DFT results

Crystal; Space group; Case; Method; Volume [Å³/atom]; experimental value
tetragonal Pd₅ZnBi; P4/mmm, #123; (001) in-plane biaxial strain of +3%; DFT-r2SCAN; 17.4; -
tetragonal RhCo₃Ag₃Cu; P4̄m2, #115; (110) in-plane biaxial strain of -1.5%; DFT-PBEsol; 13.1; -
SrLa2NbO6; R-3; -; SevenNet-l3i5 (machine-learned potential); 16.0; -
monoclinic Mn₂Pd₃Ni; C2/m, #12; -1.6% uniaxial deformation along [010]; DFT-r2SCAN; 14.2; -
orthorhombic Hf₅C₄As; Immm, #71; -; r2SCAN+D3(BJ)-ATM; 13.8; -
rhombohedral KScTe₂; R3̄m, #166; -; AM05; 31.9; -
rhombohedral Al₆GaP₄As₃; R3m, #160; -; DFT-PBEsol; 21.5; -
ferroelectric orthorhombic zirconia; -; -; DFT-r2SCAN; 11.4; volume 11.28 Å³/atom (diffraction)